Task: estimate the r²SCAN+U result for F6 Li1 Mn1 V1 in P321.
Answer: volume 11.3 Å3/atom
Experimentally, it has a volume of 11.32 Å³/atom (293 K, diffraction).

Task: estimate the r²SCAN+rVV10 result for a (103)-oriented Ag1 Cu1 Hg1 S4 Si1 surface in I-4.
Answer: surface energy γ 0.57 J m-2

Task: estimate the r2SCAN result for a (100)-oriented Na1 O2 Tb1 surface in I4<sub>1</sub>/amd.
Answer: surface energy γ 0.83 J m-2

Q: What does G0W0@r²SCAN (with r²SCAN's spin-orbit coupling added) give for Li2Sn2Se3 in C2/m?
A: The calculated lowest direct energy gap at the G0W0 level including spin–orbit interaction is 1.39 eV and the calculated difference between the direct and fundamental band gaps (G0W0+SOC) is 0.48 eV.

Task: estimate the r2SCAN result for lanthanum oxyselenide (La<sub>2</sub>O<sub>2</sub>Se) in P-3m1 (temperature: 300).
Answer: max. principal κ<sub>L</sub> (300 K, BTE, r2SCAN) 10.62 W/mK, average LTC at room temperature excluding isotope scattering, from r2SCAN Boltzmann transport calculations 10.08 W/mK, four-phonon contribution to the total scattering rate of heat-carrying phonons at room temperature (BTE, r2SCAN) 4.9 %, cutoff MFP giving half of the total lattice thermal conductivity at room temperature by the BTE with the r2SCAN meta-GGA 41.7 nm, κ<sub>L</sub> along a at room temperature (BTE, r2SCAN) 10.62 W/mK and b-axis lattice thermal conductivity at room temperature from the Boltzmann transport equation with r2SCAN 10.62 W/mK

Task: estimate the r2SCAN result for a (11-20)-oriented Ag1 Lu1 Mg1 surface in P-62m.
Answer: surface energy γ 1.11 J m-2

Task: estimate the r2SCAN result for the (112) surface of FeAl3 in P42/mnm (no spin) (remark: may be polar).
Answer: surface energy γ 1.98 J m-2

Task: estimate the r²SCAN, with independent particles result for fluorite-type PtGa<sub>2</sub> in Fm-3m.
Answer: film k at 193 nm 1.56 and Re(ñ) of the film at 193 nm 1.59

Task: estimate the r2SCAN result for KPdP in P21/c.
Answer: ρ<sub>calc</sub> 4.01 g/cm³, energy relative to competing phases -1 meV atom⁻¹, energy of cohesion 3.36 eV per atom and density of states at the Fermi level 0.242 per eV per atom

Task: estimate the PBE0 result for cubic strontium zirconium trioxide.
Answer: ε<sub>∞</sub> 3.97, lowest optical phonon frequency ω<sub>opt</sub>(Γ) -62 cm-1 and maximum phonon frequency ω<sub>max</sub> at Γ (with NAC) 771 cm-1

Task: estimate the r2SCAN result for Bi1 Lu1 O2 in R-3m.
Answer: formation energy -2.57 eV per atom

Task: estimate the strained cells' stresses (r²SCAN) result for rock-salt LiCl in Fm-3m.
Answer: AMSET input longitudinal modulus 67 GPa

Q: What does r2SCAN give for B1 Cu2 Ga1 Se4 in I-4?
A: The volume is 19.3 Å3/atom.

Task: estimate the strained cells' stresses (r²SCAN+rVV10) result for La2 Sr1 Te4 in I-42d.
Answer: AMSET input longitudinal modulus 85 GPa

Q: What does r²SCAN+rVV10 give for Au2 Sn1 Sr2 in P4/mbm?
A: The modulus of rigidity is 14 GPa and the Young's modulus of elasticity is 39 GPa.

Task: estimate the r²SCAN+rVV10 result for O7 Se1 Te2 in Pmn2<sub>1</sub>.
Answer: calculated bandgap 3.64 eV

Task: estimate the r2SCAN result for Se1 Ta2 in C2/m.
Answer: ω<sub>p</sub>,mid/ω<sub>p</sub>,max (principal values) 0.84, solar absorption efficiency of a flat surface 44 %, T<sub>vis</sub> (daylight, 200 nm thick film) 0.00 %, LSPR quality factor −ε′/ε″ (λ = 555 nm) 0.00, reflectance at 555 nm 50 % and reflectance difference between polarizations at 555 nm 7 points

Q: What does r²SCAN+D4 give for mercury(I) nitrite (HgNO<sub>2</sub>) in P2<sub>1</sub>/c?
A: The ρ<sub>calc</sub> is 6.15 g/cm³ and the energy relative to competing phases is 145 meV atom⁻¹.

Task: estimate the r2SCAN result for Ag2SnTeS2 in Imm2.
Answer: magnetization M 0.00 Bohr magnetons per atom

Q: What does r2SCAN give for B6 Fe20 Nb3 in Fm-3m?
A: The ρ<sub>calc</sub> is 7.77 g/cm³, the energy relative to competing phases is 83 meV atom⁻¹, the energy of cohesion is 5.33 eV per atom and the density of states at the Fermi level is 0.54 per eV per atom.

Q: What does r2SCAN give for the (211) surface of KSmB12 in Fm-3m?
A: The surface energy γ is 2.31 J m-2.

Task: estimate the HSE06 result for Cd3 Mn1 Te4 in Pmm2.
Answer: formation energy -0.63 eV per atom

Task: estimate the r²SCAN+U result for Gd4 Mo4 O11 in Pbam (remark: without LO-TO splitting).
Answer: top zone-centre optical mode 672 cm-1

Q: What does r2SCAN give for O8 Sr1 Te3 in P4<sub>2</sub>/m?
A: The calculated bandgap is 2.98 eV.